Formula, experiment, Method, Calculated energy gap [eV]
zinc blende ZnTe, band gap 2.26 eV, DFT-LDA, 1.09